Experimentally, bulk TaNO (C2/m) has a smallest direct gap of 2.59 eV (powder, optical).
Q: What does HSE06@PBE give for the (001) surface of TaNO [C2/m] (12.8 Å film)?
A: The theoretical direct band gap is 3.058 eV.

Q: What does revPBE give for InLiAsCl [#160]?
A: The theoretical direct band gap is 0.878 eV.

Q: What does HSEsol give for the (11-20) AlGaAsSb surface [#156] (8.5 Å film)?
A: The theoretical direct band gap is 1.733 eV.

Experiment gives ZnLiN (F-43m) a band gap of 1.98 eV (photoacoustic spectroscopy).
Task: estimate the HSE06@PBE result for Nowotny–Juza ZnLiN.
Answer: theoretical direct band gap 1.923 eV

Task: estimate the LDA result for a free-standing 2D crystal of Mo3WS8 [#6] (2 layers).
Answer: theoretical direct band gap 1.421 eV

Task: estimate the HSE06@PBE result for Zn2MgTe3 [#156].
Answer: theoretical direct band gap 2.163 eV

Q: What does LAK give for the (010) AlGa2AsSb2 surface [#44] (8.6 Å film)?
A: The theoretical direct band gap is 1.199 eV.

Task: estimate the LDA result for the (110) InScN2 surface [#123] (11.4 Å film) (remark: doubtful: the gap is so narrow that the bands may be crossed or inverted).
Answer: theoretical direct band gap 0.536 eV

Experiment gives bulk NbYO4 (monoclinic fergusonite, C2/c) a band gap of 4.55 eV (powder, UV-vis diffuse reflectance).
Q: What does HSE06@PBE give for the (001) NbYO4 surface [#13] (7.9 Å film)?
A: The theoretical direct band gap is 5.714 eV.

When bulk PbTe (rocksalt, Fm-3m) is measured, the smallest direct gap is 0.32 eV (300 K, direct).
Task: estimate the LDA result for the (001) rock-salt PbTe surface (16.4 Å film).
Answer: theoretical direct band gap 0.799 eV

Task: estimate the r2SCAN+rVV10 result for a (10-10) slab of AlSc2N3 (about 8 Å thick ({211} on the underlying cubic axes), with Ga for the outermost Sc).
Answer: theoretical direct band gap 0.315 eV

Experiment gives bulk SnS2 (P-3m1) a smallest direct gap of 2.88 eV (optical measurement).
Q: What does HSE06@PBE give for a free-standing 2D crystal of 4H-SnS2 (5 layers)?
A: The theoretical direct band gap is 2.289 eV.

Q: What does RPBE give for the (110) chalcopyrite SnBeAs2 surface (15.8 Å film)?
A: The theoretical direct band gap is 0.777 eV.

Task: estimate the revTPSS result for a (001) slab of MgO (about 8 Å thick, with Zn for the outermost Mg).
Answer: theoretical direct band gap 2.683 eV

Task: estimate the PBEsol+D3(BJ) result for a free-standing 2D crystal of Ga3InSe4 [#11] (3 layers).
Answer: theoretical direct band gap 1.090 eV

In the lab, GaAs (F-43m) shows a band gap of 1.42 eV (298 K, direct).
Q: What does HSE give for zinc-blende GaAs [F-43m]?
A: The theoretical direct band gap is 1.290 eV.

Task: estimate the HSE result for the (11-20) SnGeSeTe surface [#160] (14.9 Å film).
Answer: theoretical direct band gap 0.898 eV

Experimentally, bulk SiC (cubic, F-43m) has a smallest direct gap of 6.0 eV (300 K).
Task: estimate the HSE06@PBE result for the (10-10) wurtzite SiC surface (16.1 Å film, hydrogen-capped).
Answer: theoretical direct band gap 3.895 eV

In experiments on BiKS2 (alloy, Fm-3m), the band gap is 1.23 eV (diffuse reflectance).
Task: estimate the HSE06@PBE result for BiKS2 [#166].
Answer: theoretical direct band gap 2.459 eV

Q: What does GGA-PBE give for Hf2P2S [#164] (remark: doubtful: the gap is so narrow that the bands may be crossed or inverted)?
A: The theoretical direct band gap is 0.761 eV.

Experiment gives bulk CuCl (F-43m) a band gap of 3.39 eV (low temperature, exciton energy plus binding energy, exciton spectroscopy).
Q: What does HSEsol give for the (110) surface of nantokite (CuCl) (5.8 Å film) (remark: doubtful: the cells may differ in a second way, such as a distortion that only some of them made, so their differences needn't come from the stated change)?
A: The theoretical direct band gap is 3.180 eV.

Q: What does GGA-PBE give for the (100) surface of SrCu2O3 [Pmmn] (6.0 Å film) (remark: doubtful: the gap is so narrow that the bands may be crossed or inverted)?
A: The theoretical direct band gap is 0.106 eV.

Task: estimate the HSE06@PBE result for the (001) GeSiO4 surface [#4] (21.4 Å film).
Answer: theoretical direct band gap 4.472 eV

In the lab, bulk ZnSe (wurtzite, P63mc) shows a band gap of 2.8 eV.
Task: estimate the HSE result for the (11-20) hexagonal ZnSe surface (10.1 Å film).
Answer: theoretical direct band gap 2.973 eV